Calculated properties

ScInAlN₃ (space group P3m1, no. 156) by PET-MAD-S 1.6 (machine-learned potential) → average volume per atom 10.7 Å3/atom
Ca₂H₂O₂ClBr (space group P3m1, no. 156) by HSE → average volume per atom 16.9 Å3/atom
Mg₃Zn₃S₂Se₄ (space group Cm, no. 8), +1% uniaxial deformation along [010] by MACE-MPA-0 (machine-learned potential) → average volume per atom 24.3 Å3/atom
ordered Ge₀.₅Si₃.₅C (space group R3m, no. 160), at a pressure of 6 GPa by MACE-MPA-0 (machine-learned potential) → average volume per atom 15.5 Å3/atom
CaPb2WO6 (space group C2/m) by r²SCAN → average volume per atom 14.2 Å3/atom
Ta₂CO (space group P3̄m1, no. 164) by HSE → average volume per atom 11.2 Å3/atom
Ag₂HgGeTe₄ (space group I4̄, no. 82), (001) plane strained biaxially by +0.75% by LDA → average volume per atom 30.5 Å3/atom
Na2InGaH4 (space group Amm2), +2.4% uniaxial strain along [001] by PET-OMat-S (machine-learned potential) → average volume per atom 17.1 Å3/atom
ordered RbCuTe₀.₅Se₀.₅ (space group Amm2, no. 38) by r2SCAN+D3(BJ) → average volume per atom 34.3 Å3/atom
FeNiZn₂ (space group P4/mmm, no. 123) by BLYP → average volume per atom 13.1 Å3/atom
molybdenum mononitride (space group P6₃/mmc, no. 194), +1.5% uniaxial deformation along [0001] by BEEF-vdW → average volume per atom 10.3 Å3/atom [expt.: unstrained MoN (P63mc): volume 10.01 Å³/atom (diffraction)]
SbN (space group C2/m) by HSE06+D3(BJ) → average volume per atom 29.4 Å3/atom
BaSrSeSO₈ (space group P3m1, no. 156) by r²SCAN → average volume per atom 17.8 Å3/atom
LuRu₂ (space group Fd3̄m, no. 227) by GGA-PBEsol → average volume per atom 16.7 Å3/atom
V₂RhC (space group R3̄m, no. 166) by r2SCAN+SOC → average volume per atom 11.4 Å3/atom
B6AsN5 (space group P31m) by PET-OMAD-S (machine-learned potential) → average volume per atom 7.0 Å3/atom
magnesium metasilicate post-perovskite (space group Cmcm, no. 63), +1% uniaxial deformation along [010] by rigid-ion Morse (force field) → average volume per atom 8.8 Å3/atom [expt.: unstrained MgSiO3 (Pbca): volume 10.41 Å³/atom (diffraction)]
AlSb₂O₄Br (space group P4/mmm, no. 123) by MACE-MPA-0 (machine-learned potential) → average volume per atom 15.0 Å3/atom
ordered Hf₀.₂Zr₀.₈S₀.₆Se₁.₄ (space group P3m1, no. 156), +3% uniaxial deformation along [112̄0] by rVV10 → average volume per atom 25.5 Å3/atom
PbGe₂Te₃ (space group Cm, no. 8), (001) plane strained biaxially by -2% by LDA → average volume per atom 27.4 Å3/atom
Sr₄TiSnO₈ (space group C2/m, no. 12) by GGA-PBEsol → average volume per atom 14.0 Å3/atom
AuSeH (space group P1̄, no. 2) by SCAN+rVV10 → average volume per atom 20.9 Å3/atom
In₈N₅P₃ (space group P3m1, no. 156) by r²SCAN → average volume per atom 19.0 Å3/atom
Th3P4-type titanium(IV) nitride by LDA → average volume per atom 8.5 Å3/atom